Calculated properties

Compound; Space group; System; Method; Computed bandgap energy [eV]; measured
intermetallic Ta3W6NbMo2; Immm; -; LDA; 0.00; -
TaPO5; P4/nmm; at 10 GPa; HSE06; 5.38; -
β-V2O5; P21/m; +2.4% uniaxial strain along [100]; HSE06+D3(BJ); 3.10; unstrained V2O5 (Pmmn): band gap = 2.3 eV
Ti2AlN MAX phase; -; -0.5% biaxial strain parallel to (0001); optB86b-vdW; 0.00; unstrained Ti2AlN (MAX phase, P63/mmc): band gap = 0 eV (a metal, no gap)
NaAgGa2S2Te2; C2; same cell size and shape as NaAgAl2S2Te2; DD-RSH-CAM; 2.61; -
intermetallic VCr2; C2/m; -; r²SCAN+rVV10; 0.00; -
MgCd2S3 (magnesium cadmium sulfide); I-4m2; under uniaxial strain of +1.5% in the [001] direction; DD-r²SCANH; 3.27; -
CuC2NH2Br; P-1; +1.2% biaxial strain parallel to (010); HSE06+D3(BJ); 2.22; -
intermetallic BaMg2Zn2; C2/m; -; PBEsol; 0.00; -
LiYC; F-43m; -; WC; 0.76; -
digallium pentatelluride (Ga2Te5); I4/m; uniaxial ε_[100] = +2.25%, ε⊥ = 0; TASK; 1.74; Ga2Te5 (I4/m): smallest direct gap = 1.36 eV (film, optical absorption corrected for scattering)
nickel monotelluride (NiTe); R-3m; -; HSE12s+SOC; 0.00; -